Simulation summary

SOGGA run on CaLa2Ir (R3m), at 6 GPa finished: mean density of states in a window of roughly ±0.2 eV centred on E_F = 1.125 states/eV per atom, mean Fermi speed = 2.618 10⁵ m/s
PBEsol run on Si2CSn (Fmm2, #42), +3% biaxial strain in the (010) plane, other dimensions held finished: min. optical phonon freq. at Γ (imag. as negative) = 125.6 1/cm
r2SCAN+rVV10 run on Au8Sn (I4/mmm) finished: V/N = 17.8 A^3/atom
LDA run on Ag2In2Zr2Te5Se (Pm, #6) (remark: doubtful: it includes the strain energy of another functional's geometry) finished: energy relative to the composition-weighted average of AgInZrTe3 and AgInZrSe3 in their P21/m forms = 4.631 meV atom⁻¹
LDA run on indium(I) chloride (InCl) (Cmcm, #63) (remark: doubtful: it includes the strain energy of another functional's geometry) finished: E_form = -0.89 eV atom⁻¹ [lab value: InCl (cubic, P213): formation enthalpy -186.2 kJ/mol (298 K)]
LDA run on PdGeS4 (P2/m) (remark: without LO-TO splitting) finished: highest phonon wavenumber at q = 0 (without LO–TO splitting) = 360 1/cm
DD-RSH-CAM run on Rb2K3AgO2Te (Pmm2, #25), +3% biaxial strain in the (100) plane finished: theoretical electronic band gap = 3.63 eV
PBEsol run on Mg2Cd2SSe2Te (Amm2, #38) finished: V/N = 27.7 A^3/atom
r²SCAN run on CaIrGaAl (R3m, #160) finished: basal-plane ρ_e-ph at 300 K = 13.19 uOhm cm, phonon-induced electrical resistivity in the c direction at 300 K = 300.0 uOhm cm, electron-phonon coupling strength λ = 0.372, mean free path l_e of conduction electrons at 300 K = 10.33 nm
evGW0@r2SCAN run on LiLa2CuO2S2 (P-4m2), -0.8% biaxial strain in the (100) plane finished: theoretical electronic band gap = 3.58 eV
B1WC run on ordered Sn0.25Si0.75 (P3m1, #156), +1.5% biaxial strain in the (0001) plane, other dimensions held finished: theoretical electronic band gap = 0.68 eV
HISS run on ScPdCuGe2 (I-4m2, #119) finished: mean density of states in a window of roughly ±0.2 eV centred on E_F = 0.256 states/eV per atom
HSE06+D3 run on AgNCO (P21/m, #11) finished: min. optical phonon freq. at Γ (imag. as negative) = 38.32 1/cm
PBEsol run on rock-salt cesium fluoride, +2.25% biaxial strain in the (001) plane finished: V/N = 27.1 A^3/atom [lab value: unstrained CsF (Fm-3m): volume 27.11 Å³/atom (diffraction)]
HSE06 run on SnSb2Te4 (R-3m) finished: theoretical electronic band gap = 0.53 eV
GFN1-xTB (tight binding) run on Ga3AlPAs3 (R3m, #160) finished: V/N = 23.0 A^3/atom